Calculated properties

| Crystal | Symmetry | System | experimental value | Method | Remark | Theoretical minimum direct band gap [eV] |
|---|---|---|---|---|---|---|
| diamond (carbon) | - | on the r2SCAN structure | smallest direct gap = 7.12 eV (diamond, single crystal, 133 K, reflectance) | r2SCANh | - | 6.67 |
| monoclinic Cs3Nb2AsSe11 | Cc | on the r2SCAN+rVV10 structure | - | PBE0 | - | 2.72 |
| orthorhombic CsHoZnTe3 | Cmcm | - | band gap = 2.12 eV (orthorhombic, approximate) | B3LYP | 4f levels left out | 2.59 |
| tetragonal Ba3InS4Cl | I4/mcm | - | - | revPBE | - | 2.93 |
| monoclinic chromium(II) fluoride (CrF2) | P21/c | - | - | vdW-DF2 | - | 1.42 |
| orthorhombic palladium iodate (Pd(IO3)2) | Pbca | on the r2SCAN+rVV10 structure | - | DD-RSH-CAM with spin-orbit coupling | - | 4.39 |
| YbTe | Fm-3m | on the r2SCAN+rVV10 structure | - | HSE | - | 1.40 |
| monoclinic Tl2BiP2S7 | C2/c | on the r2SCAN+rVV10 structure | - | r2SCAN0 | - | 3.73 |
| spinel Sn3N4 | Fd-3m | on the r2SCAN structure | band gap = 1.6 eV (powder, soft X-ray absorption and emission spectroscopy) | HLE17 | - | 0.54 |
| laurite (ruthenium disulfide) | - | - | smallest direct gap = 1.85 eV | r2SCANh | - | 2.05 |
| KH3Se2O6 | Pbcn | - | optical gap = 4.9 eV (single crystal, 298 K, approximate value, optical absorption edge) | HSE | - | 6.44 |
| In6S7 | P21/m | on the r2SCAN structure | band gap = 0.64 eV (single crystal, electrical conductivity and Hall coefficient against temperature) | G0W0@HSE06 | - | 1.21 |